crystal & space group & case & experimental value & method & cell volume per atom [Å³ per atom] \\
\hline
NaCl-type lithium iodide & - & -1% uniaxial strain along [001] & unstrained LiI (Fm-3m): volume = 27.00 Å³/atom (diffraction) & PBE+SOC & 27.2 \\
Ga2AlN3 (gallium aluminum nitride) & #119 & - & - & rSCAN & 11.3 \\
defect chalcopyrite cadmium indium selenide & - & - & - & LDA & 26.9 \\
half-Heusler LiInSn & - & - & volume = 24.80 Å³/atom (diffraction) & r²SCAN & 25.2 \\
barium hexafluorosilicate (BaSiF6) & #166 & - & volume = 13.08 Å³/atom (diffraction) & r²SCAN & 13.0 \\
B20 cobalt monosilicide & - & at 1.5 GPa & - & PET-OMAD-S (machine-learned potential) & 10.5 \\
sulvanite copper niobium selenide & - & - & - & PW91 & 23.1 \\
boron nitride (BN) & #194 & - & BN (F-43m): volume = 5.91 Å³/atom (diffraction) & LDA & 5.3 \\
delafossite CuAlO2 & R-3m & -2% biaxial strain in the (0001) plane & unstrained CuAlO2 (R-3m): volume = 10.04 Å³/atom (diffraction) & LDA & 9.3 \\
SbAuPdSn & P3m1 & - & - & SevenNet-l3i5 (machine-learned potential) & 22.4 \\
alpha-aluminum & - & -1% uniaxial strain along [110] & unstrained Al (Fm-3m): volume = 16.60 Å³/atom (diffraction) & r²SCAN & 15.8 \\
Au-Cu-Al compound AuCuAl2 & #156 & - & - & optB88-vdW & 15.8 \\
HfNbB2 & R-3m & - & - & SevenNet-0 (machine-learned potential) & 13.4 \\
fluorite-type SrCl2 & Fm-3m & +1% biaxial strain in the (001) plane & unstrained SrCl2 (Fm-3m): volume = 28.23 Å³/atom (diffraction) & LAK & 29.1 \\
Li-La compound LiLa3 & #221 & - & - & PET-OMAD-S (machine-learned potential) & 30.8 \\
Cu-Ru-Al compound CuRu3Al2 & #164 & - & - & PW91 & 13.4 \\
LiZnP & F-43m & - & volume = 16.08 Å³/atom (diffraction) & PET-OMAD-S (machine-learned potential) & 15.2 \\
HfZrBSi & #123 & - & - & LDA & 16.1 \\
HfSiC2 & #115 & - & - & PET-OMat-S+D3(BJ) (machine-learned potential) & 13.0 \\
zinc-blende gallium arsenide & - & +2.4% uniaxial strain along [110] & unstrained GaAs (F-43m): volume = 22.59 Å³/atom (diffraction) & LDA & 22.5 \\
Li-Cu-Sn compound Li2CuSn & #216 & - & volume = 15.49 Å³/atom (diffraction) & LDA & 14.4 \\
InAl2Sb2As & I-4m2 & - & - & PBEsol & 28.6 \\
AlGa2N2P & #119 & - & - & PBEsol & 13.5 \\
TiMoN2 & P-6m2 & - & - & PBE & 9.8 \\
alpha-quartz SiO2 & P3121 & at 4 GPa & SiO2 (P3221) at ambient pressure: volume = 13.03 Å³/atom (diffraction) & LAK & 11.6 \\
cubic niobium carbide & - & +0.75% uniaxial strain along [001] & unstrained NbC (Fm-3m): volume = 11.16 Å³/atom (diffraction) & r²SCAN & 11.3 \\
RhGa & P213 & - & RhGa (Pm-3m): volume = 13.55 Å³/atom (diffraction) & PET-OMAD-S (machine-learned potential) & 13.8 \\
SrGaSiH & #156 & +3.6% biaxial strain in the (0001) plane & unstrained SrGaSiH (P3m1): volume = 19.00 Å³/atom (diffraction) & PBE+D3(BJ) & 19.2 \\
hexagonal nickel selenide & - & - & volume = 15.51 Å³/atom (diffraction) & MACE-MPA-0 (machine-learned potential) & 15.6 \\
wurtzite InN & P63mc & +1.2% uniaxial strain along [11-20] & unstrained InN (P63mc): volume = 15.39 Å³/atom (diffraction) & GFN1-xTB (tight binding) & 17.5 \\
lead titanate (PbTiO3) & #99 & +3% biaxial strain in the (001) plane & unstrained PbTiO3 (P4mm): volume = 12.62 Å³/atom (298 K, diffraction) & optB88-vdW & 12.9 \\
B2AsSb & #115 & at 12 GPa & - & PBEsol & 14.4 \\